Computed values

Task: estimate the PBE result for O1 Sr2 Te1 in R-3m.
Answer: formation energy -2.0 eV per atom

Q: What does Stillinger-Weber (force field) give for Hg2 S1 Se1 in Cm?
A: The shear modulus (Hill average) is 21.29 GPa, the Young's modulus (Hill average) is 57.06 GPa, the highest zone-centre vibration of the computed cell is 337.8 cm⁻¹, the Poisson's ratio (Hill average) is 0.340, the longitudinal speed of sound in a polycrystal is 3.312 km/s and the transverse speed of sound in a polycrystal is 1.631 km/s.

Task: estimate the revTPSS result for K2TaNbO6 in Pm.
Answer: calculated band gap 2.0 eV
Experimentally, KTa0.5Nb0.5O3 (alloy) has a band gap of 3.6 eV.

Q: What does CHGNet 0.3.0 (machine-learned potential) give for Al1 Bi2 O6 Y1 in P4/mmm?
A: The volume is 14 Å³ per atom.

Q: What does PBEsol give for Br6 Cs2 Os1 in Fm-3m?
A: The calculated band gap is 0.0 eV.

Task: estimate the PBEsol result for Co1 Fe1 Ni1 in Imm2 (-1% uniaxial strain along [010]).
Answer: volume 11 Å³ per atom

Task: estimate the SevenNet-l3i5 (machine-learned potential) result for FeNiB2 in Pmc21 (-0.75% uniaxial strain along [100]).
Answer: volume 8 Å³ per atom

Q: What does PET-OMat-S (machine-learned potential) give for rocksalt vanadium monocarbide in Fm-3m (+2% biaxial strain in the (001) plane)?
A: The volume is 9 Å³ per atom.
In the lab, unstrained VC (Fm-3m) shows a volume of 9.14 Å³/atom (diffraction).

Task: estimate the PBE result for Cd1 Te3 Zn2 in P3m1.
Answer: elastic Debye temperature 192.5 K

Task: estimate the PBE result for As1 Ga1 Ir2 in P-6m2.
Answer: density of states within about 0.2 eV of the Fermi level 0.382 states/eV per atom and mean Fermi velocity 7.458 10⁵ m/s

Task: estimate the optB88-vdW result for As1 Br1 V1 in P3m1 (-1% uniaxial strain along [1-100]).
Answer: calculated band gap 0.0 eV

Q: What does PET-OMat-S+D3(BJ) (machine-learned potential) give for Hf1 S4 Sn1 in P3m1 (+1% biaxial strain in the (0001) plane)?
A: The energy relative to the unstrained cell is 2.334 meV/atom and the mean in-plane stress, positive in tension is 1.656 GPa.